DFT results

compound & symmetry & theory & result & experiment \\
\hline
BiLiMn & P4/nmm, No. 129 & r²SCAN+rVV10 & largest atomic magnetic moment 4.12 Bohr magnetons; J_s 0.00 T; energy change from FM to the most stable non-FM ordering -261 meV per magnetic atom & - \\
KOTl & C2/m, No. 12 & r²SCAN+rVV10 & volume 22.7 A^3/atom & volume = 23.41 Å³/atom (diffraction) \\
GeH2 & Pnma & DFT-HSE06 & computed E_gap 3.36 eV & - \\
SrMg2Cd2 & I4/mmm & DFT-PBEsol & formation energy -0.22 eV/atom & - \\
Hg7Ga2H2Te9 & Amm2 & r²SCAN+D4 & volume 31.9 A^3/atom & - \\
S₆Sn₂Zr & C2/m, No. 12 & DFT-r2SCAN & magnetic moment per atom 0.00 μB per atom & - \\
CsTi4Cu2Bi2 & P4/mmm & DFT-r2SCAN & magnetic moment per atom 0.00 μB per atom & - \\
BrNO₃ & Cm, No. 8 & r²SCAN+D4 & formation energy -0.06 eV/atom & - \\